Task: estimate the PET-MAD-S 1.6 (machine-learned potential) result for B2 MgAu (Pm-3m).
Answer: V/N 17.6 Å³/atom
Experimentally, it has a volume of 17.48 Å³/atom (diffraction).

Task: estimate the Stillinger-Weber (force field) result for Cd5S3Se2 (R3m) (-0.5% biaxial strain in the (11-20) plane).
Answer: V/N 25.8 Å³/atom

Task: estimate the PBEsol result for the thorium silicide Th₃Si₂ (P4/mbm, tetragonal) (+1% (100) biaxial strain).
Answer: V/N 25.0 Å³/atom
Experimentally, unstrained Th3Si2 (P4/mbm) has a volume of 25.50 Å³/atom (diffraction).

Task: estimate the Stillinger-Weber (force field) result for Cd₃ZnS₂Se₂ (R3m, rhombohedral) (-3% (11-20) biaxial strain).
Answer: V/N 23.8 Å³/atom

Task: estimate the PBEsol result for the sodium zinc oxide Na₂Zn₂O₃ (P2₁/c, monoclinic) (-2.4% (100) biaxial strain).
Answer: V/N 12.4 Å³/atom
In the lab, unstrained Na2Zn2O3 (P21/c) shows a volume of 12.91 Å³/atom (diffraction).

Task: estimate the SevenNet-l3i5 (machine-learned potential) result for NbTaCSi (R3m, rhombohedral).
Answer: V/N 14.1 Å³/atom

Q: What does rigid-ion Morse (force field) give for CaSrTi2O6 (Amm2) (-3% biaxial strain in the (001) plane) (remark: doubtful)?
A: The V/N is 11.3 Å³/atom.

Q: What does PET-OMAD-S (machine-learned potential) give for the strontium niobium titanium oxide Sr₂NbTiO₆ (P4/mmm, tetragonal) (+4.5% (001) biaxial strain)?
A: The V/N is 13.3 Å³/atom.